BaCaMg4Sb4 in Cmme
functional: HSE06
a-axis lattice constant: 6.350 angstrom
b lattice parameter: 14.61 angstrom
c lattice constant: 12.68 angstrom
mass density: 4.303 g/cm3
average nearest-neighbor distance ⟨dNN⟩: 2.998 angstrom

CsTlHg2Sb2 in P-3m1
functional: PBEsol
atomic volume: 34.4 Å^3/atom

Ti2PtS6 in C2/m, at 6 GPa
functional: HSE06+D3(BJ)
CBM effective mass: 0.43 m₀

Rh2AuGe in Fm-3m, lattice parameters set to Rh2CuGe values
functional: r²SCAN
electronic DOS in a window of about ±0.2 eV centered on the Fermi energy: 0.421 states/eV per atom
Fermi-surface average of vF: 4.679 10⁵ m/s
GH: 37.65 GPa
E_VRH: 109.4 GPa
elastic stiffness coefficient c11: 435.8 GPa
elastic stiffness coefficient c12: 357.1 GPa

InGeS3 in C2/m
functional: PBEsol+D3(BJ)
CBM effective mass: 0.29 m₀

In2GaPAs2 in Imm2
functional: LDA
remark: doubtful: it includes the strain energy of another functional's geometry
formation enthalpy: -0.24 eV per atom

NiSb4Te7 in P-3m1, at 8 GPa
functional: rev-vdW-DF2
atomic volume: 26.0 Å^3/atom

WMo2S4Se2 in P3m1
functional: MACE-MPA-0 (machine-learned potential)
remark: doubtful: it includes the strain energy of another functional's geometry
formation enthalpy: -0.74 eV per atom

BiSbSi2O7 in C2
functional: HSE06
onset of the high-absorption region (α ≥ 10/μm): 5.073 eV
reflectivity R(λ = 589 nm): 10.09 %
refractive index n (λ = 589 nm): 1.931
extinction coefficient k at 589 nm: 0.000
refractive index n (λ = 193 nm): 2.384
extinction coefficient k at 193 nm: 0.695

MnHfF6 in R-3
functional: vdW-DF-cx
maximum atom-resolved spin moment: 4.622 Bohr magnetons

K6ZnCdH10 in I-42m, (001) biaxial strain, ε = +2%
functional: r²SCAN
calculated direct band gap: 4.107 eV

AsTe2 in C2/m, -2% uniaxial deformation along [100]
functional: rev-vdW-DF2
a-axis lattice constant: 17.17 angstrom
b lattice parameter: 4.167 angstrom
c lattice constant: 12.87 angstrom
mass density: 5.971 g/cm3
average nearest-neighbor distance ⟨dNN⟩: 2.714 angstrom
minimum first-shell distance around Te: 2.666 angstrom

Gd2Fe2O3Se2 in I4/mmm
functional: HSE06
net magnetic moment μ: 2.44 μ_B/atom

GaAl4P4Sb in R3m
functional: r²SCAN
atomic volume: 22.1 Å^3/atom

CuMnO2 in P-1
functional: PBEsol
CBM effective mass: 0.94 m₀

La2YO2 in I4/mmm, +1.2% uniaxial deformation along [100]
functional: r²SCAN
c lattice constant: 17.89 angstrom
mass density: 4.467 g/cm3
average nearest-neighbor distance ⟨dNN⟩: 2.698 angstrom
minimum first-shell distance around Y: 4.041 angstrom
longest center-to-vertex distance in the Y coordination polyhedron: 4.349 angstrom
mean ε_trans: -0.296 %

MgCd2Zn3S6 in P3m1, +2% biaxial strain in the (11-20) plane, other dimensions held
functional: TM
calculated electronic band gap: 1.45 eV

Mo7Ru in Im-3m
functional: r²SCAN
atomic volume: 15.5 Å^3/atom

Cd2MnO3 in P-3m1
functional: r²SCAN
formation enthalpy: -1.47 eV per atom

Mn3Ru4Zn in R-3m
functional: r²SCAN
remark: doubtful
lowest zone-center optical phonon frequency (negative if imaginary): 122.1 cm^-1

C12H12N2O2 in P-1, under 3 GPa
functional: r²SCAN+rVV10
CBM effective mass: 1.99 m₀

V2W2S7Te in P3m1
functional: r²SCAN+D3(BJ)
atomic volume: 18.5 Å^3/atom

RhSbS in Pmn21, +0.75% uniaxial deformation along [100]
functional: HSE06
calculated direct band gap: 1.583 eV

BaCa2Zn2CdSn in R3m
functional: PBEsol
atomic volume: 28.0 Å^3/atom

TaCo3 in I4/mmm
functional: WC
reflectivity R(λ = 589 nm): 62.05 %
refractive index n (λ = 589 nm): 4.697
extinction coefficient k at 589 nm: 4.129
refractive index n (λ = 193 nm): 1.125
extinction coefficient k at 193 nm: 2.520

NaBaVF6 in P312, +1% biaxial strain in the (0001) plane
functional: HSE06
net magnetic moment μ: 0.22 μ_B/atom

NbO in I-4m2
functional: BEEF-vdW
atomic volume: 12.9 Å^3/atom
observed: NbO (Pm-3m): volume 12.44 Å³/atom (diffraction)

HfCr3N2 in P4mm
functional: PET-OMat-S (machine-learned potential)
K0: 215 GPa

RbCuC2 in P42/mmc
functional: PBEsol
atomic volume: 24.5 Å^3/atom
observed: volume 25.13 Å³/atom (diffraction)

Ta4Ru2NiPdSn4 in I-4
functional: HSEsol
atomic volume: 18.6 Å^3/atom

SrTiSb2 in R-3m
functional: optB88-vdW
remark: doubtful: it includes the strain energy of another functional's geometry
formation enthalpy: -0.71 eV per atom

C5H5I3GaN in P21/c, on the lattice of C5H5Br3GaN
functional: DD-RSH-CAM
calculated electronic band gap: 4.70 eV